According to DFT (r2SCAN), GaMgN3Zr (space group R3m, No. 160) has a K0 of 183 GPa.
According to DFT (r2SCAN), Al6C6Mn8Mo3Sc (space group Cm, No. 8) has a K0 of 113 GPa.
At the DFT (PBEsol) level, Ti3OsIr (space group C2/m) shows a K0 of 227 GPa.
At the r²SCAN+U level, F7Mn2W (space group C2, No. 5) shows a K0 of 59 GPa.
At the r²SCAN+rVV10 level, Ruddlesden-Popper Ba3S7Zr2 (space group P42/mnm, No. 136) shows a K0 of 66 GPa.
In the lab, AlF3 (R-3c) shows a bulk modulus of 53.06 GPa (powder, 295 K, diamond-anvil X-ray diffraction). According to DFT (r2SCAN), rhombohedral AlF3 has a K0 of 47 GPa.
According to DFT (r2SCAN), Hf2ZrNi9 (space group P63/mmc) has a K0 of 196 GPa.
When Ru (P63/mmc) is measured, the bulk modulus is 320.8 GPa (300 K). According to DFT (r2SCAN), hcp Ru (space group P63/mmc, No. 194) has a K0 of 340 GPa.
At the DFT (r2SCAN) level, CaMn4Fe3O12 (space group Im-3) shows a K0 of 194 GPa.
At the r²SCAN+U level, Fe4Mn2O15P3 (space group C2/c, No. 15) shows a K0 of 147 GPa.
At the DFT (r2SCAN) level, As6Co2Fe3Li5Ru (space group Pmm2, No. 25) shows a K0 of 49 GPa.
At the DFT (r2SCAN) level, Au3Os7Ta20 (space group Amm2, No. 38) shows a K0 of 257 GPa.
According to DFT (r2SCAN), Ge4Sr (space group R-3m, No. 166) has a K0 of 57 GPa.
According to r²SCAN+U, Li8Mn3Si4O15 (space group C2) has a K0 of 94 GPa.
According to DFT (r2SCAN), Al2FeY (space group Cmcm, No. 63) has a K0 of 86 GPa.
According to DFT (r2SCAN), Ti3Ta3Mn6Ge5Si (space group Amm2) has a K0 of 144 GPa.
At the DFT (r2SCAN) level, Nb3Mn2C (space group P4132) shows a K0 of 167 GPa.
At the DFT (r2SCAN) level, Al7Co2Fe5 (space group C2/m, No. 12) shows a K0 of 147 GPa.
At the r²SCAN+U+rVV10 level, Cl6NiRu (space group P-31c, No. 163) shows a K0 of 23 GPa.
At the r²SCAN+U level, BaCr2F9Na (space group P21/c, No. 14) shows a K0 of 57 GPa.
According to r²SCAN+U, CdNiO2 (space group Fd-3m, No. 227) has a K0 of 176 GPa.
According to DFT (r2SCAN), C2Er2FeNi (space group P42/mmc, No. 131) has a K0 of 139 GPa.
At the r²SCAN+rVV10 level, SiB2CS2 (space group R3m) shows a K0 of 74 GPa.
At the DFT (r2SCAN) level, Al3O6Sc (space group R3, No. 146) shows a K0 of 228 GPa.
According to DFT (r2SCAN), B2MnV (space group Amm2, No. 38) has a K0 of 231 GPa.
According to DFT (r2SCAN), AgBI4 (space group I-4, No. 82) has a K0 of 11 GPa.
According to r²SCAN+rVV10, MgSn2Sb2 (space group Cmc21) has a K0 of 36 GPa.
At the DFT (r2SCAN) level, AlO4Y2 (space group I4/mmm, No. 139) shows a K0 of 187 GPa.
At the DFT (r2SCAN) level, brownmillerite Al2Ca2O5 shows a K0 of 155 GPa.
According to r²SCAN+U, FFeLiO4S (space group P-1, No. 2) has a K0 of 72 GPa.
According to r²SCAN+rVV10, LiNaS (space group Pnma, No. 62) has a K0 of 41 GPa.
At the DFT (r2SCAN) level, LuMn4Y (space group F-43m, No. 216) shows a K0 of 58 GPa.